PBEsol predicts that MnFePtNi9 (space group P3m1) (-0.8% biaxial strain in the (0001) plane) has an atomic volume of 11 A^3/atom.
LDA predicts that MoSeTe (space group Pm) (remark: doubtful: it includes the strain energy of another functional's geometry) has a formation energy of -0.5 eV per atom.
HSE06 predicts that In₆ZnSiN₈ (space group No. 6) has a computed direct band gap of 1.120 eV.
LDA gives Mn₃Cd₂O₈ (space group No. 12) (biaxially strained by -1.5% in the (010) plane) a maximum spin magnetic moment on a single atom of 2.671 μ_B, an E(ε) − E(0) of 4.964 meV per atom and a mean biaxial stress (tension positive) of -4.761 GPa.
PBE predicts that ZnCd (space group Pm-3m) (at 1 GPa) has a DOS near EF (about ±0.2 eV) of 0.381 states/eV per atom, a ⟨vF⟩ of 14.51 10⁵ m/s, an elastic stiffness constant C11 of 35.84 GPa, an elastic stiffness constant C12 of 59.94 GPa and an elastic stiffness constant C44 of -1.76 GPa.
PBEsol gives Co₂PdFe (space group No. 139) (same cell size and shape as FePdPt₂) a mean nearest-neighbour distance of 2.713 angstrom and a mean distance d_avg of the 12 nearest atoms from the Co site of 2.716 angstrom.
GW (G0W0@PBEsol) gives MoSTe (space group No. 8) (+4.5% strain along [001], no Poisson relaxation) a computed direct band gap of 1.116 eV.
Experiment gives unstrained MnPtGa (P63/mmc) a saturation moment per atom of 1.1 μB (single crystal, 2 K, SQUID-VSM magnetometry). PBE gives MnPtGa (space group P63/mmc) (-0.8% biaxial strain in the (0001) plane) a net magnetization of 1.1 μB per atom.
WC predicts that AlCu₂Ru₂ (space group No. 139) has a DOS near EF (about ±0.2 eV) of 1.073 states/eV per atom.
MACE-MPA-0 (machine-learned potential) gives Ag3In3Pb2 (space group Pmm2) (at 4 GPa) an atomic volume of 23 A^3/atom.
GFN1-xTB (tight binding) gives rutile (TiO₂) (+2% strain along [100], no Poisson relaxation) an E(ε) − E(0) of 2.263 meV per atom and a uniaxial stress (+ tensile, − compressive) of 3.841 GPa.
r²SCAN gives Pt4Si3Ge (space group Pm) a formation energy of -0.6 eV per atom.
PBEsol predicts that LiAgCl₂ (space group No. 166) has a formation energy of -1.1 eV per atom.
PBE gives AlGa₂PAs₂ (space group No. 44) (uniaxial strain ∥ [001]: -1.2%) a computed Eg of 1.1 eV.
PBEsol predicts that Sr2Ag2AsSb (space group P-6m2) (remark: doubtful) has a DOS near EF (about ±0.2 eV) of 0.030 states/eV per atom.
PBE gives TaMoS₄ (space group No. 187) (remark: doubtful: it includes the strain energy of another functional's geometry) a formation energy of -1.1 eV per atom.
PBEsol gives AlSc₂N₃ (space group No. 12) (uniaxial strain ∥ [100]: -3%) (remark: doubtful: the gap is so narrow that the bands may be inverted) an electron effective mass of 0.25 m_e.
EAM (force field) gives Al₆CuPt₂Ti₃ (space group No. 44) (biaxially strained by +1% in the (010) plane) an E(ε) − E(0) of 1.043 meV per atom and a mean biaxial stress (tension positive) of 1.007 GPa.
optB88-vdW gives TiAsCl (space group P3m1) (+3% biaxial strain in the (0001) plane, other dimensions held) (remark: without LO-TO splitting) an ω_max(Γ) of 301 cm⁻¹.
LDA predicts that VBiTe₄ (space group No. 31) (remark: doubtful: it includes the strain energy of another functional's geometry) has a formation energy of -0.1 eV per atom.
PET-OMAD-S (machine-learned potential) predicts that delta′-NbN (space group No. 194) (biaxially strained by -3% in the (10-10) plane) (remark: without LO-TO splitting) has an ω_max(Γ) of 704 cm⁻¹.
MACE-MPA-0 (machine-learned potential) predicts that Cd₃SiTe (space group No. 47) (remark: doubtful: it relaxed to a cell whose proportions differ from the given one's by over 8%) has a compression modulus of 36 GPa.
PBE+U predicts that LiBa2Mn3O6 (space group Fmmm) has an atomic volume of 15 A^3/atom.
Measurements on GeSe (Pnma) at ambient pressure find a volume of 22.91 Å³/atom (diffraction). PW91 gives rock-salt GeSe (at 1.5 GPa) an atomic volume of 22 A^3/atom.